| Compound | Space group | Case | Theory | Calculated E_gap [eV] | measured |
|---|---|---|---|---|---|
| BeO (beryllium oxide) | F-43m, no. 216 | (111)-plane biaxial strain: +1.6%, cell clamped out of plane | GW (G0W0 from PBE) | 9.19 | unstrained BeO (wurtzite, P63mc): band gap = 10.6 eV |